Computed values

We ran DFT-LDA on CrMnTe2 [Pnnm] (+1.5% biaxial strain in the (001) plane) and found that its density of states within about 0.2 eV of the Fermi level is 0.774 states/eV per atom, its largest spin moment on one atom is 2.988 μB, its energy relative to the unstrained cell is 2.565 meV/atom and its mean in-plane stress, positive in tension is 1.598 GPa.
We ran r2SCAN meta-GGA on SnCd2Te3 [I4/mmm] and found that its density of states within about 0.2 eV of the Fermi level is 0.233 states/eV per atom.
When wurtzite LiF [P63mc] is calculated with DFT (PBEsol) (remark: without LO-TO splitting), the highest zone-center phonon frequency is 532 cm-1. When LiF (Fm-3m) is measured, the highest zone-centre phonon is 305.2 cm⁻¹.
We ran LAK on MoNbSe4 [P-6m2] (at 8 GPa) and found that its calculated band gap is 0.0 eV.
When rock-salt ScN [Fm-3m] is calculated with revPBE, the volume is 12 Å³/atom. As measured, it has a volume of 10.94 Å³/atom (diffraction).
We ran DFT (PBEsol) on Ba3Zr2TiO9 [P4/mmm] and found that its mean electron effective mass is 0.69 m_e.
When InGaAlN3 [Cmc21] (+0.5% biaxial strain in the (010) plane) is calculated with DFT (PBEsol), the volume is 12 Å³/atom.
When ZrMoCu6 [Pmm2] is calculated with DFT (PBE), the formation energy is 0.1 eV/atom.
When B2NP [R3m] is calculated with MACE-MPA-0 (machine-learned potential), the shear modulus (Hill average) is 115.1 GPa, the Young's modulus (Hill average) is 293.6 GPa, the elastic constant C11 is 327.2 GPa, the elastic constant C12 is 125.7 GPa, the elastic constant C13 is 146.8 GPa and the elastic constant C33 is 521.4 GPa.
When Ir2PtRuSi4 [Pm] is calculated with DFT (PBEsol), the calculated band gap is 0.0 eV.
We ran DFT (PBEsol) on In2Al3As3Sb2 [R3m] and found that its formation energy is -0.2 eV/atom.
We ran r2SCAN+rVV10 on lead(II) oxide [P4/nmm] and found that its volume is 18 Å³/atom. Experiment gives it a volume of 19.63 Å³/atom (78 K, diffraction).
When SrMgOS [R3m] (at 12 GPa) is calculated with DFT (PBEsol) (remark: doubtful), the mean electron effective mass is 0.35 m_e.
When ZrTi2Mo2N5 [C2/m] (-3% biaxial strain in the (001) plane) is calculated with r2SCAN meta-GGA, the calculated band gap is 0.0 eV.
We ran DFT (PBEsol) on Ge3Si7 [R3m] (+0.8% biaxial strain in the (010) plane) (remark: doubtful: the gap is so narrow that the bands may be inverted) and found that its hole mass (harmonic mean over directions) is 0.152 m_e.
We ran PET-OMat-S (machine-learned potential) on Ru5Si3 [Pbam] (-1.2% uniaxial strain along [001]) and found that its volume is 13 Å³/atom.
We ran SCAN on ZrCrN2 [P-6m2] (remark: doubtful) and found that its density of states within about 0.2 eV of the Fermi level is 0.384 states/eV per atom.
When rock-salt NaF [Fm-3m] (at 6 GPa) is calculated with HSE06 hybrid DFT, the calculated smallest direct gap is 9.270 eV. When NaF (NaCl structure, Fm-3m) at ambient pressure is measured, the band gap is 11.6 eV.
We ran PET-OMat-S (machine-learned potential) on GeSi2O6 [C222] (+2% biaxial strain in the (100) plane, other dimensions held) and found that its energy relative to the unstrained cell is 9.264 meV/atom and its mean in-plane stress, positive in tension is 4.846 GPa.
We ran HSE06@PBE on Ga2AlN3 [Cm] (-4.5% biaxial strain in the (100) plane) and found that its calculated smallest direct gap is 3.851 eV. Experiment gives Ga2AlN3 (alloy, P63mc) a band gap of 4.09 eV (film, photoluminescence peak).
When InGa5Al2Se8 [P3m1] (+3% biaxial strain in the (0001) plane) is calculated with SevenNet-l3i5+D3(BJ) (machine-learned potential), the energy relative to the unstrained cell is 13.73 meV/atom and the mean in-plane stress, positive in tension is 2.777 GPa.
We ran PBE0 on lead titanate [Amm2] and found that its calculated band gap is 4.1 eV.
We ran DFT (PBEsol) on bismuth scandate [R3c] and found that its volume is 13 Å³/atom. Measurements on BiScO3 (C2) find a volume of 13.73 Å³/atom (diffraction).
We ran B3PW91 on GeSi7 [Pm] and found that its calculated band gap is 1.5 eV.